| Formula | Symmetry | Theory | Volume [Å³ per atom] | expt. |
|---|---|---|---|---|
| FeGa3 | P4_2/mnm | BEEF-vdW | 16.3 | volume = 16.12 Å³/atom (diffraction) |